{"compound": "LiBC", "space_group": "P6_3/mmc", "system": "pressurized to 6 GPa", "method": "PET-MAD-S 1.6 (machine-learned potential)", "cell volume per atom [Å^3/atom]": 7.2}
{"compound": "Ta3Ag", "space_group": "Pm-3m", "method": "PBEsol", "cell volume per atom [Å^3/atom]": 17.3}
{"compound": "InBSb2", "space_group": "P-4m2", "method": "PBEsol", "shear modulus (VRH average) [GPa]": 26.63, "VRH-averaged elastic modulus E [GPa]": 69.95, "C11 [GPa]": 90.85, "C12 [GPa]": 42.86, "C13 [GPa]": 47.58, "C33 [GPa]": 107.0}
{"compound": "D022 TaAl3", "space_group": "I4/mmm", "system": "-3.6% biaxial strain in the (110) plane", "lab value": "unstrained TaAl3 (I4/mmm): volume = 15.75 Å³/atom (293 K, diffraction)", "method": "EAM (force field)", "cell volume per atom [Å^3/atom]": 16.1}
{"compound": "zinc-blende SiC", "system": "+0.5% equibiaxial strain in (001)", "lab value": "unstrained SiC (3C, F-43m): smallest direct gap = 6.0 eV (298 K)", "method": "GW (G0W0@PBE)", "theoretical smallest valence-to-conduction band gap at the same k-point [eV]": 5.583}
{"compound": "tetragonal TlInSe2", "space_group": "I4/mcm", "method": "LDA", "formation energy per atom [eV atom⁻¹]": -0.48}
{"compound": "AuCuGe2", "space_group": "P-3m1", "method": "PET-MAD-S 1.6 (machine-learned potential)", "C44 [GPa]": 31.92, "Poisson's ratio (Voigt–Reuss–Hill average)": 0.362, "polycrystalline longitudinal sound velocity [km/s]": 3.858, "S-wave velocity of the polycrystalline material [km/s]": 1.796, "Debye temperature from elastic wave velocities [K]": 232.7}
{"compound": "breithauptite (NiSb)", "lab value": "volume = 17.22 Å³/atom (diffraction)", "method": "r2SCAN", "cell volume per atom [Å^3/atom]": 17.1}
{"compound": "YAuGe", "space_group": "P6_3mc", "method": "r2SCAN", "formation energy per atom [eV atom⁻¹]": -0.93}
{"compound": "fcc Pd", "system": "biaxially strained by +2.25% in the (001) plane, cell otherwise fixed", "lab value": "unstrained Pd (Fm-3m): resistivity = 10.8 μΩ cm (293 K)", "method": "PBEsol", "bulk resistivity at room temperature [μΩ cm]": 10.1}
{"compound": "AlB2N3", "space_group": "I-4m2", "system": "+1.6% equibiaxial strain in (001)", "method": "PBEsol", "theoretical band gap [eV]": 3.01}
{"compound": "rock-salt ZrC", "space_group": "Fm-3m", "system": "pressurized to 2 GPa", "lab value": "ZrC (Fm-3m) at ambient pressure: zone-centre TO phonon = 13 THz (zone-centre optical mode, TO and LO not distinguished)", "method": "PBE", "remark": "without LO-TO splitting", "ω_max(Γ) [cm-1]": 426}
{"compound": "AgHF2", "space_group": "R-3m", "method": "PET-OMAD-S (machine-learned potential)", "lowest zone-center optical phonon frequency (negative if imaginary) [cm-1]": 109.8}
{"compound": "TiZrVC2", "space_group": "R3m", "method": "PBEsol", "cell volume per atom [Å^3/atom]": 12.2}
{"compound": "CdZn2S3", "space_group": "I-4m2", "method": "PBEsol", "remark": "without LO-TO splitting", "ω_max(Γ) [cm-1]": 317}
{"compound": "TiSiC2", "space_group": "P-4m2", "system": "-3% equibiaxial strain in (110)", "method": "PBE", "strain energy [meV atom⁻¹]": 17.09, "mean in-plane normal stress in the tension-positive convention [GPa]": -8.069}
{"compound": "fluorite-type LaH2", "space_group": "Fm-3m", "system": "+1% equibiaxial strain in (001)", "lab value": "unstrained LaH2 (Fm-3m): volume = 15.00 Å³/atom (diffraction)", "method": "SevenNet-0 (machine-learned potential)", "cell volume per atom [Å^3/atom]": 15.1}
{"compound": "LiScS2", "space_group": "R-3m", "system": "pressurized to 2 GPa", "method": "PBEsol", "average electron effective mass [m_e]": 0.49}
{"compound": "YGaN2", "space_group": "P3m1", "method": "PBEsol", "average electron effective mass [m_e]": 0.14}
{"compound": "rock-salt YS", "method": "PBEsol", "electronic DOS in a window of about ±0.2 eV centered on the Fermi energy [states/eV per atom]": 0.438, "⟨vF⟩ [10⁵ m/s]": 9.014, "direction-averaged Drude plasma frequency [eV]": 6.959, "orientation-averaged ρλ product [10⁻¹⁶ Ω m²]": 9.724}
{"compound": "NaTaP2", "space_group": "R-3m", "method": "r2SCAN", "formation energy per atom [eV atom⁻¹]": -0.63}
{"compound": "powellite (CaMoO4)", "lab value": "density = 4.35 g/cm³, a = 5.227, c = 11.434 Å (scheelite, 303 K, X-ray powder diffraction)", "method": "PBEsol", "D_calc [g/cm3]": 4.329, "average nearest-neighbor distance [Å]": 1.887, "unit-cell edge length a [Å]": 5.210, "unit-cell edge length c [Å]": 11.31, "⟨d⟩ from the Ca site to its 8 NNs [Å]": 2.439}
{"compound": "B1 MgSe", "method": "PBE", "average electron effective mass [m_e]": 0.29}
{"compound": "rock-salt HfC", "space_group": "Fm-3m", "method": "PET-OMat-S (machine-learned potential)", "cell volume per atom [Å^3/atom]": 12.5}
{"compound": "KTaO3", "space_group": "Pm-3m", "system": "-3.6% equibiaxial strain in (001)", "lab value": "unstrained KTaO3 (Pm-3m): volume = 12.69 Å³/atom (298 K, diffraction)", "method": "PBE", "cell volume per atom [Å^3/atom]": 12.3}
{"compound": "AgCuTi", "space_group": "P3m1", "method": "PBEsol", "C13 [GPa]": 95.72, "C33 [GPa]": 215.0, "C44 [GPa]": 40.57, "direction-averaged Drude plasma frequency [eV]": 4.808, "intraband plasma frequency ωp (E ∥ ab) [eV]": 5.287, "intraband plasma frequency ωp (E ∥ c) [eV]": 3.668}
{"compound": "rock-salt TiN", "space_group": "Fm-3m", "lab value": "plasma energy = 7 eV", "method": "r2SCAN", "electronic DOS in a window of about ±0.2 eV centered on the Fermi energy [states/eV per atom]": 0.407, "⟨vF⟩ [10⁵ m/s]": 7.312, "direction-averaged Drude plasma frequency [eV]": 7.844, "orientation-averaged ρλ product [10⁻¹⁶ Ω m²]": 6.046}
{"compound": "InGaBAs3", "space_group": "Imm2", "method": "PET-OMat-S (machine-learned potential)", "formation energy per atom [eV atom⁻¹]": 0.03}
{"compound": "Ga3P2N", "space_group": "I-4m2", "method": "PET-MAD-S 1.6 (machine-learned potential)", "cell volume per atom [Å^3/atom]": 16.9}
{"compound": "cubic Li3Sb", "system": "uniaxially strained by +1% along [111], zero transverse strain", "method": "revTPSS", "strain energy [meV atom⁻¹]": -0.199, "uniaxial normal stress (compression negative) [GPa]": 1.047}
{"compound": "Na2LiY3S6", "space_group": "C2/m", "method": "rev-vdW-DF2", "theoretical band gap [eV]": 2.21}
{"compound": "TaWSi", "space_group": "P3m1", "system": "lattice fixed to that of TaNbSi", "method": "PBE", "electronic DOS in a window of about ±0.2 eV centered on the Fermi energy [states/eV per atom]": 0.533, "⟨vF⟩ [10⁵ m/s]": 5.802}